Calculated properties

AgAl in Cmme
functional: DFT (r2SCAN)
unit-cell edge length a: 6.001 angstrom
cell parameter along the b axis: 7.956 angstrom
cell length c: 5.497 angstrom
density: 6.825 g cm⁻³
avg. NN distance rNN: 2.731 angstrom

Ga2Al5As2Sb5 in R3m, +2.4% uniaxial strain along [0001]
functional: hybrid DFT (HSE06)
unit-cell edge length a: 4.240 angstrom
cell length c: 74.89 angstrom
density: 4.413 g cm⁻³
avg. NN distance rNN: 2.589 angstrom
distance from gallium to the closest atom in its first coordination shell: 2.504 angstrom
distance from Ga to its farthest first-shell neighbor: 2.685 angstrom

alpha-SnSe in Pnma
functional: r2SCAN+rVV10
unit-cell edge length a: 11.58 angstrom
cell parameter along the b axis: 4.126 angstrom
cell length c: 4.572 angstrom
density: 6.010 g cm⁻³
avg. NN distance rNN: 2.753 angstrom
experiment: a = 11.501, b = 4.153, c = 4.445 Å (orthorhombic Pnma layered, 295 K, earlier experimental crystal structure, on the paper's own axes), density 6.19 g/cm³ (orthorhombic)

GaAl3As3Sb in Cm, -1% biaxial strain in the (100) plane
functional: hybrid DFT (HSE06)
unit-cell edge length a: 13.66 angstrom
cell parameter along the b axis: 4.060 angstrom
cell length c: 7.034 angstrom
density: 4.296 g cm⁻³
avg. NN distance rNN: 2.471 angstrom
distance from aluminum to the closest atom in its first coordination shell: 2.452 angstrom

NiCu2In4 in R-3m
functional: DFT (r2SCAN)
unit-cell edge length a: 4.225 angstrom
cell length c: 26.12 angstrom
density: 7.959 g cm⁻³
avg. NN distance rNN: 2.559 angstrom
distance from copper to the closest atom in its first coordination shell: 2.417 angstrom
distance from Cu to its farthest first-shell neighbor: 2.844 angstrom

SnGe2N4 in Imma, +0.5% biaxial strain in the (010) plane
functional: DFT (r2SCAN)
unit-cell edge length a: 6.032 angstrom
cell parameter along the b axis: 6.030 angstrom
cell length c: 8.533 angstrom
density: 6.848 g cm⁻³
avg. NN distance rNN: 1.964 angstrom
distance from nitrogen to the closest atom in its first coordination shell: 1.891 angstrom

D022 NbAl3
functional: DFT (r2SCAN)
unit-cell edge length a: 3.830 angstrom
cell length c: 8.570 angstrom
density: 4.592 g cm⁻³
avg. NN distance rNN: 2.709 angstrom
experiment: a = 3.841, c = 8.641 Å; NbAl3 (tetragonal, I4/mmm): density 4.46 g/cm³ (theoretical density)

V3B4 in Immm, +1% uniaxial strain along [100]
functional: DFT (r2SCAN)
unit-cell edge length a: 2.998 angstrom
cell parameter along the b axis: 3.018 angstrom
cell length c: 13.14 angstrom
density: 5.477 g cm⁻³
avg. NN distance rNN: 1.954 angstrom
distance from vanadium to the closest atom in its first coordination shell: 2.201 angstrom
experiment: V3B4 (Immm): a = 2.982, b = 3.06, c = 13.225 Å (295 K, diffraction, on the paper's own axes); unstrained V3B4 (Immm): density 5.5 g/cm³ (given as specific gravity)